Calculated properties

Crystal & Space group & System & Theory & Remark & Electron affinity [eV] & measured \\
\hline
(11-20)-oriented H$_{2}$Cd$_{2}$O$_{2}$BrCl surface & P3m1 & 9.2 Å thick layer & PBE+D3 & - & 4.0 & - \\
1T-HfS$_{2}$ & - & freestanding sheet, thickness 1 layer & vdW-DF-cx & - & 5.3 & - \\
(10-10)-oriented wurtzite GaP surface & - & 6.7 Å thick layer & PBE & - & 3.8 & GaP (F-43m): electron affinity = 3.8 eV \\
(001)-oriented Hg$_{2}$P$_{3}$Cl surface & C2/c & 11.2 Å thick layer & HSE06@PBE & - & 4.9 & - \\
HfSSe & P2/m & freestanding sheet, thickness 1 layer & LDA & - & 5.4 & - \\
WSBr & F-43m & (001) surface, 5.0 Å film & PW91 & - & 4.2 & - \\
(100)-oriented matlockite-type BaFI surface & P4/nmm & 11.5 Å thick layer & PBE & - & 0.9 & - \\
(11-20)-oriented MgCd$_{2}$Te$_{3}$ surface & P3m1 & 9.3 Å thick layer & PBE & - & 3.8 & - \\
SrZn2N2 & P2/m & (110) surface, 10.2 Å film & r2SCAN+D3(BJ) & - & 3.2 & - \\
(11-20)-oriented InGaPAs surface & R3m & 6.1 Å thick layer & PBE & - & 4.7 & - \\
(010)-oriented GeSnO$_{4}$ surface & Cmmm & 6.6 Å thick layer & LDA & - & 6.8 & - \\
zinc-blende SiGe & F-43m & (110) surface, 9.8 Å film, hydrogen-capped & PBE & - & 3.4 & - \\
(0001)-oriented alpha-quartz SiO$_{2}$ surface & - & 12.7 Å thick layer & HSEsol & - & 4.3 & SiO2 (amorphous): electron affinity = 0.9 eV (300 K, approximate) \\
(010)-oriented InTe surface & C2/m & 8.9 Å thick layer & PBE+D3(BJ) & - & 4.4 & - \\
cubic diamond (C) & - & (111)-oriented surface, d$_{slab}$ = 4.1 Å, hydrogen termination & HSE06@PBE & - & 0.8 & - \\
(11-20)-oriented CaFCl surface & P6$_{3}$/mmc & 3.9 Å thick layer & PBE+D3(BJ) & - & 2.4 & - \\
(010)-oriented GaAlS$_{3}$ surface & Cc & 12.8 Å thick layer & r2SCAN+rVV10 & - & 4.2 & - \\
(11-20)-oriented wurtzite GaSb surface & - & 12.8 Å thick layer & PBE+D3 & - & 3.8 & GaSb (cubic, F-43m): electron affinity = 4.06 eV (300 K) \\
CaHBr & P4/nmm & sheet, 2 layers & HSE06@PBE & - & 2.0 & - \\
(11-20)-oriented Ga$_{2}$PSb surface & R3m & 8.3 Å thick layer & PBE & - & 3.9 & - \\
Sn$_{3}$Ge$_{5}$S$_{3}$Se$_{5}$ & Pm & freestanding sheet, 2 monolayers & rev-vdW-DF2 & doubtful & 4.2 & - \\
NaLaO$_{2}$ & - & (110)-oriented slab, thickness ≈ 8 Å & PBE & - & 1.7 & - \\
(110)-oriented LiAsSe$_{2}$ surface & C2/m & 10.8 Å thick layer & HSE06@PBE & - & 4.5 & - \\
BaSrPI & R3m & (11-20) surface, 6.9 Å film & LDA & - & 2.7 & - \\
A-type Y2O3 & P-3m1 & (0001) surface, 5.8 Å film & LDA & - & 2.9 & Y2O3 (Ia-3): electron affinity = 1.84 eV \\
ZrO2 & P42/nmc & (100) surface, 9.0 Å film & LDA & - & 2.5 & ZrO2 (phase not stated): electron affinity = 2.07 eV \\
Li2TaNbO6 & R-3 & (11-20) surface, 10.3 Å film & PBE0@PBE & - & 2.8 & - \\
(11-20)-oriented BaAg$_{2}$S$_{2}$ surface & P-3m1 & 8.8 Å thick layer & HSE06@PBE & - & 2.8 & - \\
Li2IrReO6 & R-3 & (11-20) surface, 5.1 Å film & HSE06@PBE & - & 4.2 & - \\
InSbSe3 & R3m & sheet, 2 layers & r2SCAN+D4 & doubtful & 4.4 & - \\
H$_{2}$Al$_{2}$SO$_{3}$ & - & $\mathrm{V_{O}}^{0}$ defect (site 3 of 3) in a sheet, 32 atoms per supercell & PBE+D3(BJ) & doubtful & 1.0 & - \\
(11-20)-oriented Zn$_{3}$SSe$_{2}$ surface & P3m1 & 4.0 Å thick layer & HSE06@PBE & - & 3.1 & - \\